Simulation summary

Formula, Symmetry, System, experiment, Method, Remark, Ionization potential [eV]
CuPt-ordered AsGa₂Sb, -, "(112̄0) surface, d_slab = 4.2 Å", -, DFT (PBE), -, 5.04
hafnium zirconium oxide HfZrO₄, #65, "(100) surface, d_slab = 10.2 Å", -, AM05, -, 6.76
In2SeS, R3m, "sheet, 4 layers", -, rev-vdW-DF2, doubtful, 5.69
lithium silver chloride LiAgCl₂, #123, "(110) surface, d_slab = 8.0 Å", -, RPBE, -, 4.74
AsCaTe₃, #148, "2D slab, 1-layer-thick film", -, PBE+D3(BJ), -, 5.51
SnGeSb4Se8, Cm, "sheet, 1 layer", -, PBE+D3(BJ), doubtful, 5.46
bismuth telluride Bi₂Te₃, #166, "2D slab, 1-layer-thick film", Bi2Te3 (R-3m): ionisation energy 5.3 eV (photoemission threshold), DFT-LDA, -, 5.57
copper sulfide Cu₂S, -, "film, in (001) orientation,, thickness of about 8 Å, with substitution of the outermost Cu by Au", -, HSE06 hybrid DFT, -, 5.12
Li2O, Fm-3m, "(111) surface, 7.9 Å film", -, r2SCAN meta-GGA, -, 4.14
zincblende SZn, -, "(110) surface, d_slab = 7.6 Å", "ionisation energy 7.5 eV ((110) face, photoemission)", DFT (PBEsol), -, 6.05
tungsten molybdenum telluride WMoTe₄, #12, "2D slab, layer count 2", -, rev-vdW-DF2, -, 4.97
ST12 Ge, -, "(001) surface, 5.3-Å-thick slab passivated with hydrogen", -, DFT-LDA, -, 4.90